DFT results

## monoclinic In₃GaP₃Sb in Pm, uniaxial [010] strain of -1%
DFT-PBEsol results
total energy per atom referenced to zero strain: 0.726 meV per atom
uniaxial stress (tension positive): -0.848 GPa

## rhombohedral MgZnSi₂O₆ in R3, under 6 GPa
DFT-PBEsol results
volume per atom: 9 Å³/atom

## tetragonal SiGe in I4̄m2
DFT-PBEsol results
lattice parameter a: 4.960 Å
c-axis length: 2.705 Å
mass per unit volume: 5.027 g/cm³
average nearest-neighbor distance ⟨d_NN⟩: 2.571 Å

## cubic PdCd₃ in Pm3̄m
WC results
remark: doubtful
⟨v_F⟩: 12.20 10⁵ m/s

## tetragonal SrCuZnGe₂ in I4̄m2
DFT-PBE results
volume per atom: 20 Å³/atom

## 2H-copper aluminum dioxide
DFT (LDA) results
mass per unit volume: 5.268 g/cm³
average nearest-neighbor distance ⟨d_NN⟩: 1.849 Å
lattice parameter a: 2.825 Å
c-axis length: 11.18 Å
⟨d_NN⟩ (Al site, 6-fold coordination): 1.893 Å
lab value: a = 2.858, c = 11.293 Å (diffraction); CuAlO2 (rhombohedral, R-3m): density = 5.104 g/cm³ (X-ray)

## ZrVN2 in P4/mmm
DFT-PBE results
remark: doubtful
spin polarisation in the vicinity of the Fermi level: 43.51 %
largest atomic spin magnetic moment: 1.106 Bohr magnetons

## AlB2-type titanium diboride in P6/mmm
DFT-PBE results
enthalpy of formation: -1.1 eV/atom
lab value: formation enthalpy = -72 kcal/mol (298 K)

## hexagonal manganese monoselenide (MnSe) in P6₃/mmc, uniaxial [0001] strain of +0.5%
DFT (r2SCAN) results
net spin moment: 0.0 μB/atom

## CaCu5-type LaCo₅, biaxially strained by +1% in the (0001) plane
DFT-PBEsol results
net spin moment: 1.2 μB/atom
lab value: unstrained LaCo5 (P6/mmm): saturation moment per atom = 1.21 μB

## cubic Zr₃GeO₈ in P4̄3m
DFT-PBEsol results
calculated minimum direct band gap: 4.096 eV

## tetragonal lead zirconate titanate 50/50 (Pb₂ZrTiO₆) in I4mm
DFT-PBE results
enthalpy of formation: -2.4 eV/atom

## HfV4C3 in P63/mmc
DFT (LDA) results
density of states N(E) averaged over approximately E_F ± 0.4 eV: 0.719 states/eV per atom

## hcp iridium
MACE-MPA-0 (machine-learned potential) results
lowest q = 0 optical phonon frequency ν_opt (minus sign if imaginary): 99.84 cm⁻¹

## tetragonal Zr₂In₃Al₃ in P4̄m2, uniaxial [001] strain of +1.5%
PET-OMAD-S (machine-learned potential) results
total energy per atom referenced to zero strain: 0.741 meV per atom
uniaxial stress (tension positive): 0.727 GPa

## tetragonal SrAl₂TiO₆ in P4/mmm
HSE03 results
calculated E_gap: 1.0 eV

## orthorhombic GeSi₂O₆ in C222
DFT-PBE results
calculated minimum direct band gap: 4.323 eV

## monoclinic TaNbC₂ in C2
DFT-PBEsol results
density of states N(E) averaged over approximately E_F ± 0.4 eV: 0.336 states/eV per atom
E − E(C2/m ordering): 0.087 meV per atom

## monoclinic WMo₅ in P2/m
AM05 results
density of states N(E) averaged over approximately E_F ± 0.2 eV: 0.579 states/eV per atom

## 2H-WS2 in P63/mmc
rev-vdW-DF2 results
volume per atom: 18 Å³/atom
lab value: volume = 17.68 Å³/atom (diffraction)

## rhombohedral InBNAs in R3m
PET-OMat-S (machine-learned potential) results
modulus of rigidity (Hill average): 50.06 GPa
modulus of elasticity (Hill average): 130.3 GPa
elastic tensor component C11: 202.7 GPa
elastic tensor component C12: 63.95 GPa
elastic tensor component C13: 50.78 GPa
elastic tensor component C33: 251.6 GPa

## orthorhombic chromium(III) vanadate (CrVO₄) in Cmmm, Cmmm symmetry prior to relaxation
MACE-MPA-0 (machine-learned potential) results
volume per atom: 10 Å³/atom
lab value: CrVO4 (Cmcm): volume = 11.38 Å³/atom (diffraction)

## monoclinic MnGeS₂ in C2/m, biaxially strained by -1.5% in the (001) plane
DFT-PBE results
largest atomic spin magnetic moment: 4.171 Bohr magnetons
total energy per atom referenced to zero strain: 3.217 meV per atom
average in-plane stress (σ_xx + σ_yy)/2 (tensile > 0): -1.748 GPa

## monoclinic Sn₂HfRuO₆ in C2/m
MACE-MPA-0 (machine-learned potential) results
lowest q = 0 optical phonon frequency ν_opt (minus sign if imaginary): 34.17 cm⁻¹